Computed values

| Formula | Symmetry | Case | Functional | Remark | Result | measured |
|---|---|---|---|---|---|---|
| PdPb2 | I4/mcm | (101) slab, 11.1 Å film | r²SCAN | - | DOS near EF (about ±0.2 eV) 0.444 states/eV per atom | - |
| HfZr2S6 | - | sheet | PBE0@PBE | - | EA 4.4 eV | - |
| orthorhombic InS | Pnnm | (001) surface, 5.9 Å film | PBE+D4 | doubtful: it includes the strain energy of another functional's geometry | E_surf 0.8 J/m^2 | - |
| romarchite (stannous oxide) | - | free-standing 2D crystal, 4 layers | PBE+D3(BJ) | - | ionisation energy 4.2 eV | SnO (P4/nmm): ionisation energy = 4.65 eV (film, p-type, measured in air, photoelectron spectroscopy in air) |
| ZrTiN2 | P4/mmm | (110) surface, 6.7 Å film | GGA-PBE | - | mean nearest-neighbour (NN) spacing 2.155 Å; film thickness measured between the outermost atomic centers 4.629 Å; shortest interatomic contact 2.014 Å | - |
| hexagonal diamond elemental silicon | - | Ga substitutional, 25% Ga | GGA-PBEsol | doubtful | mean dopant-site bond length (CN = 4) 2.450 Å; volumetric strain based on volume per atom 4.051 % | - |
| CdAl2S4 (cadmium aluminum sulfide) | I41/amd | substitutional Se impurity at the S site, 1 in 16 | GGA-PBEsol | - | energy of substitution 0.5 eV | - |
| GeSb2Se4 | R3m | substitutional Al impurity at the Ge site, 1 in 4 | rev-vdW-DF2 | doubtful | energy of substitution -0.6 eV | - |
| ordered Zr0.5Ti0.5Si | Pmn21 | (010) slab, 6.7 Å film | GGA-PBEsol | - | E_surf 2.6 J/m^2 | - |
| In5GaAs6 | Cm | - | GGA-PBE | without LO-TO splitting | highest Γ-point phonon frequency 222 1/cm | - |
| SnMgTiTe4 | - | substitutional Bi impurity at the Sn site in a sheet, 1 in 4 | GGA-PBE | - | DOS near EF (about ±0.4 eV) 0.538 states/eV per atom; spin polarization near the Fermi level 47.54 %; net spin magnetization integrated over the cell 2.275 μ_B; highest spin moment of any atom 0.610 μ_B | - |
| PbSiCSn | Cm | - | r²SCAN | - | mean nearest-neighbour (NN) distance of lead for a coordination number of 4 2.983 Å | - |
| ordered Si0.75Ge0.25O2 | P-4m2 | - | MACE-MPA-0 (machine-learned potential) | doubtful: the cell and its end members may not have kept one structure | E_mix (ref. SiO2 and GeO2, both Fd-3m) 5.188 meV per atom | - |
| WNbS2Se2 | P-6m2 | neutral Se vacancy, 24-atom cell | GGA-PBE | - | DOS near EF (about ±0.4 eV) 0.310 states/eV per atom | - |
| Sr2CuO3 (distrontium copper trioxide) | Immm | (001) slab, 6.3 Å film | GGA-PBE | doubtful: it includes the strain energy of another functional's geometry | E_surf 0.5 J/m^2 | - |
| TiMoC | P3m1 | - | SevenNet-0 (machine-learned potential) | - | bulk elastic modulus 202 GPa | - |
| CuCrS2 (copper chromium disulfide) | R3m | (11-20) slab, 6.9 Å film | r²SCAN | - | highest spin moment of any atom 2.973 μ_B | - |
| α-quartz silicon dioxide | P3221 | - | Tersoff (force field) | - | V/N 14 Å3/atom | volume = 12.54 Å³/atom (diffraction) |
| TaNbS2Te2 | P-6m2 | neutral Nb vacancy, 24-atom cell | r2SCAN+D3(BJ)-ATM | doubtful | DOS near EF (about ±0.4 eV) 0.523 states/eV per atom | - |
| Sn (elemental tin) | Fm-3m | (111) slab, 10.9 Å film | LDA | doubtful: it includes the strain energy of another functional's geometry | E_surf 0.5 J/m^2 | Sn (I41/amd): mean surface energy = 0.673 J/m² (at melting point, in vacuum, zero creep) |
| perovskite strontium tin oxide | Pnma | (001) slab, 8.7 Å film | rigid-ion Morse (force field) | - | E_surf 1.7 J/m^2 | - |
| BeZn3S3Se | P3m1 | neutral antisite Se on the S sublattice (site 2 of 3), 32-atom cell, from the pure elements | GGA-PBE | doubtful: it includes the strain energy of another functional's geometry | formation energy 0.5 eV | - |
| layered lithium cobaltate | - | substitutional Pb impurity at the Li site, 1 in 7 | GGA-PBEsol | - | net spin magnetization integrated over the cell 1.003 μ_B; highest spin moment of any atom 0.150 μ_B | - |
| Cd3SSe2 | P-3m1 | (11-20) slab, 7.9 Å film | RPBE | doubtful: it includes the strain energy of another functional's geometry | E_surf 0.3 J/m^2 | - |
| zinc-blende HfC | F-43m | neutral Cu interstitial, 32-atom cell, C-rich | GGA-PBEsol | - | formation energy -1.0 eV | - |
| CSi3 | R3m | (11-20) slab, 9.9 Å film | GGA-PBEsol | - | mean nearest-neighbour (NN) spacing 2.000 Å; film thickness measured between the outermost atomic centers 9.916 Å; shortest interatomic contact 1.829 Å | - |
| L11 NiCu | - | substitutional Li impurity at the Ni site, 12.5% Li | PW91 | - | DOS near EF (about ±0.4 eV) 0.809 states/eV per atom | - |
| Ni2P2As3F3 | Cm | free-standing 2D crystal, 1 layer | rev-vdW-DF2 | - | formation enthalpy -0.6 eV atom⁻¹ | - |
| TaWMo2 | Cmm2 | - | GGA-PBE | - | formation enthalpy -0.1 eV atom⁻¹ | - |
| ordered ZnSe0.5Te0.5 | R3m | (11-20) slab, 4.2 Å film | PET-MAD-S 1.6+D3(BJ) (machine-learned potential) | - | E_surf 0.4 J/m^2 | - |
| Pd2Au3Ag | C2/m | - | EAM (force field) | - | arithmetic mean of the Voigt and Reuss shear moduli 35.97 GPa; isotropic Young's modulus in the Voigt–Reuss–Hill (VRH) scheme 100.7 GPa; Poisson's ratio νH in the Hill approximation 0.399; isotropic aggregate VP 3.704 km/s; transverse sound velocity vt of the polycrystalline aggregate 1.516 km/s; θD^el 202.2 K | - |
| PbBr2 | Cmce | sheet, 2 layers | LAK | - | ionisation energy 7.3 eV | - |